Formula  Symmetry  Case  Theory  Remark  Highest-frequency Γ mode without LO–TO splitting [cm^-1]  measured
alpha-molybdenum disilicide  -  -1.2% uniaxial strain parallel to [001]  PET-MAD-S 1.6 (machine-learned potential)  without LO-TO splitting  442  unstrained MoSi2 (I4/mmm): highest zone-centre phonon 440 cm⁻¹ (Raman scattering)
CuPt-ordered Ga2PAs  R3m  +2% biaxial strain in the (0001) plane, other dimensions held  PBEsol  without LO-TO splitting  340  -
Rb2PtSi2  P-3m1  -  PBE  without LO-TO splitting  650  -
HgCdSe2  P3m1  on the lattice of HgMgSe2  PET-MAD-S 1.6 (machine-learned potential)  without LO-TO splitting  193  -
Rh-Cu compound RhCu3  Cmmm  ε_biax = -1.5% in the (001) plane  PET-OMAD-S (machine-learned potential)  without LO-TO splitting  288  -
indium aluminum antimonide InAlSb2  P-4m2  ε_biax = -0.75% in the (001) plane  LDA  without LO-TO splitting  316  -
cubic mercuric telluride  F-43m  -  MACE-MPA-0 (machine-learned potential)  without LO-TO splitting  96  HgTe (zinc blende, F-43m): highest zone-centre phonon 116 cm⁻¹ (film, 1.5 K, resonant Raman scattering)
Hg2SeTe  P-4m2  -  MACE-MPA-0+D3(BJ) (machine-learned potential)  without LO-TO splitting  139  -